Calculated properties

## β2-F6Na2U
r²SCAN+U results
largest atomic moment: 1.68 μB
magnetisation: 0.00 T

## Na2PuF6 (P-3)
HSE06 results
largest atomic moment: 3.55 μB
magnetisation: 0.40 T
lead of parallel spins over the best other order: 0.0 meV per magnetic atom

## BiLuTh (P4/nmm)
r²SCAN+rVV10 results
remark: the magnetic order is undecided
largest atomic moment: 0.20 μB
magnetisation: 0.04 T
size of the spin polarisation at Fermi level: 12 %
lead of parallel spins over the best other order: -0.3 meV per magnetic atom

## HfMnSi2 (Pbam)
r2SCAN results
largest atomic moment: 2.10 μB
magnetisation: 0.00 T
size of the spin polarisation at Fermi level: 0.0 %
lead of parallel spins over the best other order: -39 meV per magnetic atom

## Al2NiS4 (P-3m1)
r2SCAN results
remark: the magnetic order is undecided
largest atomic moment: 1.45 μB
magnetisation: 0.17 T
lead of parallel spins over the best other order: 0.0 meV per magnetic atom

## Li2S3U (C2/m)
HSE06 results
remark: the magnetic order is undecided
largest atomic moment: 1.88 μB
magnetisation: 0.19 T
lead of parallel spins over the best other order: 0.0 meV per magnetic atom

## LiNiRuO4 (Imma)
r²SCAN+U results
largest atomic moment: 1.55 μB
magnetisation: 0.16 T
size of the spin polarisation at Fermi level: 100 %
lead of parallel spins over the best other order: -116 meV per magnetic atom

## CrI2 (C2/m)
r²SCAN+rVV10 results
largest atomic moment: 3.66 μB
magnetisation: 0.00 T
lead of parallel spins over the best other order: -16 meV per magnetic atom
expt.: CrI2 (Cmc21): ordered moment 2.95 μB (for Cr, 8 K, time-of-flight neutron powder diffraction)

## Cu3K8O8 (C2/m)
r2SCAN results
largest atomic moment: 0.52 μB
magnetisation: 0.00 T
lead of parallel spins over the best other order: -4 meV per magnetic atom

## LiO5V2 (C2/m)
r²SCAN+U results
remark: the magnetic order is undecided
largest atomic moment: 0.63 μB
magnetisation: 0.13 T
lead of parallel spins over the best other order: 0.0 meV per magnetic atom

## Ba2MoO6Ta (P4/mmm)
r2SCAN results
largest atomic moment: 1.18 μB
magnetisation: 0.00 T
size of the spin polarisation at Fermi level: 0.0 %
lead of parallel spins over the best other order: -385 meV per magnetic atom

## Co2Sc3Si3 (Cmcm)
r2SCAN results
remark: the magnetic order is undecided
largest atomic moment: 0.85 μB
magnetisation: 0.00 T
size of the spin polarisation at Fermi level: 0.0 %
lead of parallel spins over the best other order: -4 meV per magnetic atom

## K6Mn9O24Te4 (P-1)
r²SCAN+U results
remark: the magnetic order is undecided
largest atomic moment: 4.24 μB
magnetisation: 0.09 T
lead of parallel spins over the best other order: -22 meV per magnetic atom

## Cs2F6Os (P-3m1)
r²SCAN+rVV10 results
remark: the magnetic order is undecided
largest atomic moment: 1.00 μB
magnetisation: 0.00 T

## Rb2CuMoCl6 (P-6m2)
r²SCAN+rVV10 results
largest atomic moment: 1.69 μB
magnetisation: 0.00 T

## FeNaO2 (Fd-3m)
r2SCAN results
largest atomic moment: 3.41 μB
magnetisation: 0.00 T
lead of parallel spins over the best other order: -598.6 meV per magnetic atom
expt.: FeNaO2 (R-3m): saturation moment per atom 1.25 μB (in a saturating field, pulsed-field magnetization to 25 T); FeNaO2 (β, Pna21): ordered moment 4.2 μB (for Fe, 290 K)